With PBEsol, we obtain for Br-site Se (SeBr) in orthorhombic Cs3Rb3Cl3IBr2 (#35) (1 in 6) a substitution energy E_sub of 2.93 eV.
With SevenNet-l3i5 (machine-learned potential), we obtain for tetragonal Pb2SnTiO6 (#87) a volume of 13.3 Å³/atom.
With r2SCAN+rVV10, we obtain for Al-site Mg (MgAl) (site 1 of 4) in trigonal Al2GaN3 (#156) (1 in 16) (remark: doubtful: the moment doesn't fit the electron count, so bands are partly filled on this k-mesh) a calculated largest eigenvalue gap in the neighborhood of the Fermi level of 3.397 eV and a calculated energy gap between occupied and unoccupied states of 0.000 eV. Experimentally, Al2GaN3 (alloy, P63mc) has a band gap of 4.87 eV (film, optical transmittance and reflectance).
Calculations on a (101) surface slab of AgIn2 (about 9 Å thick, with Au for the outermost In) with revPBE+SOC (remark: doubtful) yield a density of states within about 0.2 eV of the Fermi energy of 0.408 states/eV per atom.
With PBE, we obtain for a nanosheet of Hf4P2SeS3Cl2 (remark: doubtful: it includes the strain energy of another functional's geometry) a ΔE_mix vs. isostructural 2D Hf2PS2Cl and 2D Hf2PSe2Cl of 3.319 meV per atom.
With PBE, we obtain for orthorhombic chromium(III) vanadate(110) surface (4.6 Å film) a maximum atom-resolved spin moment of 2.298 μ_B.
Calculations on C16 Zr2Ni(101) surface (6.1 Å film) with PBE yield an average nearest-neighbor distance of 2.617 angstrom, a slab thickness d between the centres of the outermost atoms of 4.559 angstrom and a minimum nearest-neighbour distance of 2.564 angstrom.
With LDA, we obtain for P substituting for N (site 1 of 2) in Hf4CN3 (R-3m) (1 in 12) (remark: doubtful: it includes the strain energy of another functional's geometry) a substitution energy E_sub of 3.93 eV.
With PBEsol, we obtain for SnTe2 (Pa-3) a unit-cell parameter a of 7.456 angstrom, a mass per unit volume of 5.993 g/cm³, an average nearest-neighbor distance of 2.902 angstrom and a minimum nearest-neighbour distance of 2.784 angstrom.
With rev-vdW-DF2, we obtain for S-site Cl (ClS) in hexagonal WSTe (#187) (1 in 8) a unit-cell parameter a of 3.360 angstrom, a lattice constant c of 13.27 angstrom, an average distance from the impurity site to the 3 nearest atoms of 2.560 angstrom and a per-atom volume change ΔV/V0 of 1.046 %.
With PBE, we obtain for monoclinic TaNbO5(010) surface (#8) (9.6 Å film) an IP of 6.14 eV.
With PBE0@PBE, we obtain for a (100) film of BaHCl (about 9 Å thick, with Pb for the outermost Ba) an electron affinity (EA) of 2.17 eV.
With PBE, we obtain for Ga-site Sn (SnGa) in orthorhombic GaAlNP (#25) (1 in 8) a density of states within about 0.4 eV of the Fermi energy of 0.071 states/eV per atom.
With PBEsol, we obtain for a sheet of AlGa3Te2Se2 (remark: doubtful) an electron affinity (EA) of 3.74 eV.
With PBEsol, we obtain for a neutral Cd monovacancy (VCd) in hexagonal cadmium(II) telluride (36-atom cell) (remark: doubtful) a net magnetic moment of the simulation cell (spin only) of 0.457 μ_B and a maximum atom-resolved spin moment of 0.038 μ_B.
With r2SCAN, we obtain for Li-site Mn (MnLi) in cubic LiH (lithium hydride) (#225) (1 in 27) a substitution energy E_sub of 1.85 eV.
With WC, we obtain for orthorhombic TiVO4 (#30) a volume of 9.9 Å³/atom.
With r2SCAN, we obtain for monoclinic YScTa2O8 (#3) (remark: doubtful) a directional harmonic mean hole mass ⟨1/mh*⟩⁻¹ of 2.796 m_0.
With LDA, we obtain for a nanosheet of rhombohedral GeTiO3 (#148) (1 layer) an electron affinity (EA) of 3.99 eV.
Calculations on tetragonal FeCu2PdN (#123) with SevenNet-l3i5 (machine-learned potential) yield a volume of 11.0 Å³/atom.
With PBE, we obtain for ZrWSi (P-62m) (remark: doubtful: it includes the strain energy of another functional's geometry) a formation energy per atom of -0.54 eV/atom.
Calculations on collapsed tetragonal calcium iron arsenide(101) surface (7.3 Å film) with PBE (remark: doubtful) yield a calculated bandgap energy of 0.00 eV.
With PET-MAD-S 1.6 (machine-learned potential), we obtain for monoclinic WMoGe2Si2 (#12) a G_VRH of 157.2 GPa and a Young's modulus E in the Hill approximation of 367.4 GPa.
With PET-OMat-S (machine-learned potential), we obtain for the (10-10) surface of alpha-Ta2C (P-3m1) (13.5 Å film) a surface energy per unit area of 3.24 J/m².